{"formula": "monoclinic AlGaHfMoO₈", "sg": "Cm", "case": "under biaxial strain of +2.4% in the (010) plane, other dimensions fixed", "xc": "vdW-DF-C09", "calculated band gap [eV]": 1.65}
{"formula": "Si", "case": "at p = 3 GPa", "xc": "HSE", "calculated band gap [eV]": 1.16, "experimental value": "Si (diamond cubic, Fd-3m) at ambient pressure: band gap 1.17 eV (0 K, literature experimental gap versus temperature)"}
{"formula": "AlN", "case": "uniaxial strain ε = +1.5% along [11-20]", "xc": "GW (G0W0@PBE)", "calculated band gap [eV]": 5.67, "experimental value": "unstrained AlN (adamantine, P63mc): band gap 6.2 eV (300 K)"}
{"formula": "tetragonal Mg₁₄CuMnO₁₆", "sg": "P4/mmm", "case": "under biaxial strain of -2.4% in the (001) plane, other dimensions fixed", "xc": "GGA-PBEsol", "calculated band gap [eV]": 0.00}
{"formula": "ZrTi3O8", "sg": "C222", "case": "+1.6% biaxial strain in the (010) plane", "xc": "HSE03", "calculated band gap [eV]": 3.34}
{"formula": "TlScZr2O6", "sg": "Amm2", "xc": "GGA-PBE", "calculated band gap [eV]": 3.30}
{"formula": "triclinic NaLiLa₂Hf₄O₁₂", "sg": "P1", "xc": "WC", "calculated band gap [eV]": 3.82}
{"formula": "AlTaO4", "sg": "P2/c", "xc": "WC", "calculated band gap [eV]": 3.57}
{"formula": "tetragonal GeSiO₄", "sg": "I4₁md", "case": "uniaxial strain ε = +2.25% along [001]", "xc": "PBE0@PBE", "calculated band gap [eV]": 5.49}
{"formula": "tetragonal SrPbTi₂O₆", "sg": "P4mm", "case": "33% unlike-species pairs, P4mm ordering", "xc": "GGA-PBE", "calculated band gap [eV]": 1.94, "experimental value": "Pb0.5Sr0.5TiO3 (alloy): optical gap 3.55 eV (film)"}
{"formula": "monoclinic InGaAl₄N₆", "sg": "Cm", "case": "uniaxial strain ε = -0.75% along [100]", "xc": "r²SCAN", "calculated band gap [eV]": 2.89}
{"formula": "cubic Au₄OS", "sg": "P-43m", "xc": "PBE+U", "calculated band gap [eV]": 0.81}